Computed values

Crystal; Symmetry; System; Functional; Remark; Average volume per atom [A^3/atom]; experimental value
K3B6O10Br; No. 160; -; LAK; -; 13.0; volume 13.08 Å³/atom (293 K, diffraction)
Zr2Ga; No. 140; -; r²SCAN; -; 20.4; volume 20.39 Å³/atom (diffraction)
tetragonal ADA (monoammonium arsenate); -; -; vdW-DF3-opt2; -; 9.3; volume 9.53 Å³/atom (diffraction)
Ag2PdO2; No. 71; -; HSEsol; -; 13.3; volume 13.56 Å³/atom (diffraction)
hcp Tc; P63/mmc; -; r²SCAN; -; 14.2; volume 14.30 Å³/atom (diffraction)
KAg2PS4; No. 121; -; vdW-DF2; -; 25.0; volume 22.56 Å³/atom (diffraction)
K3Cr2P3S12; No. 14; -; HSE06+D3; it relaxed far from the starting structure; 24.4; volume 26.15 Å³/atom (diffraction)
alpha-manganomanganic oxide; -; -; HSE06; -; 11.2; volume 11.21 Å³/atom (diffraction)
half-Heusler DyNiSb; -; -; vdW-DF3-opt2; -; 20.8; volume 20.92 Å³/atom (diffraction)
Heusler Co2TiAl; No. 225; -; BEEF-vdW; -; 12.5; -
fcc calcium metal; -; -; RPBE; -; 44.4; volume 43.34 Å³/atom (diffraction)
RhAs3; Im-3; -; PBE+D3; -; 19.0; volume 18.86 Å³/atom (diffraction)
rock-salt YS; Fm-3m; -; PBE0; -; 20.8; volume 20.65 Å³/atom (diffraction)
NaCl-type samarium(II) telluride; -; valence configuration includes 4f; PBEsol+U; -; 34.5; -
gamma-trigermanium tetranitride; -; -; revPBE+D3; -; 10.0; -
face-centered cubic iridium; -; -; PBEsol, at 300 K with vibrations, on the crystal relaxed again in that; -; 14.1; volume 14.15 Å³/atom (diffraction)
zinc-blende GaN; F-43m; -; PBEsol; -; 11.4; GaN (P63mc): volume 11.52 Å³/atom (diffraction)
cubic caesium silver bismuth bromide; -; -; optB86b-vdW; -; 35.8; -
Bi4GeTe7; No. 164; -; r²SCAN; -; 34.8; -
Li2Pt3B; No. 212; -; LDA; -; 12.5; volume 12.84 Å³/atom (diffraction)
zinc-blende copper monobromide; -; -; B3LYP; -; 24.9; volume 23.03 Å³/atom (diffraction)
A15 trichromium silicide; -; -; RPBE; -; 11.7; volume 11.81 Å³/atom (diffraction)
B31 rhodium monogermanide; -; -; HSE06; -; 15.0; volume 15.01 Å³/atom (diffraction)
caesium thiocyanate; No. 62; -; HSE06; -; 28.1; volume 26.31 Å³/atom (diffraction)
γ′-trinickel aluminide; -; -; revPBE+D3; -; 10.8; -
kyawthuite (bismuth antimonate); -; -; PBE; -; 13.9; volume 12.86 Å³/atom (293 K, diffraction)
Fe2P-type Pt2Ge; P-62m; -; HSE06; -; 15.3; -
scacchite (manganous chloride); -; -; vdW-DF2; -; 24.5; -
NbF5; C2/m; -; r2SCAN+rVV10; -; 13.3; volume 14.72 Å³/atom (diffraction)
Ba6SbB3S12; No. 14; -; B3LYP; it relaxed far from the starting structure; 27.9; volume 25.59 Å³/atom (293 K, diffraction)
potassium trihydrogen selenite; No. 60; -; SCAN; -; 13.0; -
naquite (iron monosilicide); -; -; r²SCAN; -; 11.0; -